DFT results

Crystal; Symmetry; System; Functional; Remark; Volume per atom [Å^3/atom]; experimental value
Cd1 S2 Zn1; #156; ε_[11̄00] = -2.4%, uniaxial; DFT-PBEsol; -; 21.6; -
WMoO6; Pmma; +2% biaxial strain in the (100) plane; PET-OMat-S (machine-learned potential); -; 14.8; -
ScFeGe; P-62m; spins alternating (0001) planes; DFT-PBE; -; 16.1; -
Cu3Au-type Ni₃Pt; -; -; DFT-PBE; -; 12.2; -
B2 CoAl; Pm-3m; +1.5% uniaxial strain along [001]; MEAM (force field); -; 11.8; -
Pt2PdNiSi4; Pm; at 8 GPa; MACE-MPA-0 (machine-learned potential); -; 13.8; -
rock-salt ZrN; Fm-3m; -; vdW-DF-cx; -; 11.9; volume 11.99 Å³/atom (diffraction)
Al1 Ga1 Sb2; #115; -; DFT-PBE; -; 30.1; -
Au1 Ga1 O6 Sn2; #146; -; SevenNet-0 (machine-learned potential); -; 12.5; -
O6 Pb2 Ti1; #21; -; DFT-PBEsol; -; 23.7; -
Co3 Fe1 Pd2; #156; -; PET-OMat-S (machine-learned potential); -; 12.6; -
Fe1 Na1 O6 Y2; #148; -; DFT-r2SCAN; -; 11.6; -
Cd3 Se1 Te2; #8; Cm-ordered, unlike-pair fraction 44%; PBE+D3; -; 32.9; -
L10 NiZn; P4/mmm; -0.8% biaxial strain in the (001) plane; DFT-PBE; -; 12.1; unstrained NiZn (P4/mmm): volume 12.19 Å³/atom (diffraction)
Ge2 Sb1 V1; #160; biaxially strained by +1.6% in the (0001) plane; DFT-PBEsol; -; 19.5; -
1T-hafnium diselenide; #164; -; PBE+D3(BJ); -; 24.2; -
CeTi2Ga2Sb; P4mm; -; MACE-MPA-0 (machine-learned potential); -; 21.4; -
As1 Sb1 Sr3; #221; -; SevenNet-0 (machine-learned potential); -; 40.2; -
MgCd2SSe2; Imm2; -3.6% biaxial strain in the (001) plane; PET-OMAD-S (machine-learned potential); -; 25.6; -
S1 Se1 Zn2; #156; -; CHGNet 0.3.0+D3(BJ) (machine-learned potential); -; 21.1; -
rock-salt lead(II) selenide; -; -; PET-OMAD-S (machine-learned potential); -; 28.4; volume 28.45 Å³/atom (120 K, diffraction)
SnGe5Si10; P1; -1.2% uniaxial strain along [010]; GFN1-xTB (tight binding); -; 23.1; -
O6 Sn1 Sr2 Ti1; #87; biaxially strained by -1.5% in the (100) plane; rigid-ion Morse (force field); doubtful; 12.5; -
O6 Ru1 Sr2 Ti1; #123; -; MACE-MPA-0 (machine-learned potential); -; 12.4; -